Ni4YLuSi4 (C2/m, No. 12) (biaxial ε_∥ = -1.5%, (001) plane) was studied in WC, where its N(E) within ~0.2 eV of E_F equals 0.584 states/eV per atom. Within DFT-PBEsol, GaZn2AgO4 (P2/m, No. 10) (at p = 2 GPa) is found to have a calculated lowest direct bandgap of 0.923 eV. pyrochlore Zr2Lu2O7 was studied in hybrid DFT (HSE06), where its calculated bandgap energy equals 3.8 eV. Within SevenNet-0 (machine-learned potential), Pb2SnTi3O9 (P-3m1) is found to have a bulk modulus K of 171 GPa. Ru2GeSi (P21) (-3% biaxial strain in the (001) plane, other dimensions held) was studied in hybrid DFT (HSE06) (remark: doubtful: the step to a band edge, which was taken from another method's bands, may not hold here), where its calculated bandgap energy equals 0.5 eV. In experiments on unstrained RuSi0.5Ge0.5 (alloy, P213), the band gap is 0.2 eV (electrical transport). Co8WNbTi2 (Pmm2, No. 25) (biaxial ε_∥ = +1%, (010) plane) was studied in SevenNet-l3i5 (machine-learned potential), where its strain energy equals 2.616 meV per atom and its average of the two in-plane principal stresses (tension taken as positive) equals 3.301 GPa. wurtzite ZnTe (P63mc) was studied in DFT-PBEsol, where its bulk modulus K equals 51 GPa. In the lab, ZnTe (F-43m) shows a bulk modulus of 51 GPa. CsCl-type FeV was studied in vdW-DF-cx, where its bulk modulus K equals 247 GPa. Measurements on FeV (Pm-3m) find a bulk modulus of 176 GPa (ultrasonic pulse-echo). Within DFT-PBEsol, GaAl2As3 (Cm) (Cm order with 44% unlike pairs) is found to have a cell volume per atom of 23 A^3/atom. TaCo2Ti (P4/mmm, No. 123) was studied in MACE-MPA-0 (machine-learned potential) (remark: not the ground state), where its minimum optical phonon frequency ω_min at the Γ point (imaginary modes negative) equals -70.87 cm⁻¹. Within DFT (r2SCAN), VSrRbO4 (P212121, No. 19) is found to have a max. atomic spin moment m_s of 0.000 Bohr magnetons. Within MACE-MPA-0 (machine-learned potential), AlGaN2 (Ima2, No. 46) is found to have a total energy with respect to the R3m-ordered phase of -0.480 meV per atom. Al3GaCdZnO8 (R3m, No. 160) (biaxial ε_∥ = +1.5%, (0001) plane) was studied in MACE-MPA-0 (machine-learned potential), where its cell volume per atom equals 11 A^3/atom. fluorite HfO2 was studied in WC, where its cell volume per atom equals 11 A^3/atom. Measurements on it find a volume of 11.15 Å³/atom (diffraction). Within DFT-PBEsol, Al2NP (P3m1, No. 156) (at p = 20 GPa) is found to have a cell volume per atom of 13 A^3/atom. Si2N2O (Cmc21) (-2% biaxial strain in the (001) plane) was studied in MACE-MPA-0 (machine-learned potential), where its cell volume per atom equals 12 A^3/atom. In experiments on unstrained Si2N2O (Cmc21), the volume is 11.76 Å³/atom (diffraction). SnInAg (Imm2, No. 44) was studied in DFT-PBE, where its N(E) within ~0.2 eV of E_F equals 0.392 states/eV per atom and its average electron speed at the Fermi level equals 11.02 10⁵ m/s. Within DFT-PBEsol, InCuGdO4 (I4mm, No. 107) is found to have a cell volume per atom of 12 A^3/atom. OsRe3Gd2 (P63/mmc, No. 194) was studied in PBE+U, where its unit-cell parameter a equals 5.331 Å and its c-axis lattice parameter equals 9.184 Å. V5B2Si (I4/mcm) was studied in optB88-vdW, where its N(E) within ~0.4 eV of E_F equals 0.498 states/eV per atom. Within DFT-PBEsol, Co2CaP2 (I4/mmm, No. 139) is found to have a net magnetic moment μ of 0.2 μ_B/atom. Within PET-OMat-S (machine-learned potential), MoTiK2S6 (P4/mmm, No. 123) (at p = 6 GPa) is found to have a cell volume per atom of 20 A^3/atom. Within DFT-PBEsol, Al4Ni3 (C2/m, No. 12) (shear strain of +0.75% between the [001] and [010] directions) is found to have a N(E) within ~0.2 eV of E_F of 0.492 states/eV per atom, a strain energy of 0.115 meV per atom and a shear component of the stress tensor of 0.351 GPa. Li2CdSiTe4 (I-4) (+4.5% shear strain between [100] and [001]) was studied in PW91 (remark: doubtful: it includes the strain energy of another functional's geometry), where its strain energy equals 3.103 meV per atom.